Calculated properties

formula	symmetry	case	functional	remark	highest Γ-point phonon frequency [cm⁻¹]	experimental value
chalcopyrite MgSiN2	I-42d, #122	at 5 GPa	PET-MAD-S 1.6+D3(BJ) (machine-learned potential)	without LO-TO splitting	915	MgSiN2 (wurtzite-derived orthorhombic, Pna21) at ambient pressure: highest zone-centre phonon 1026 cm⁻¹ (powder, Raman)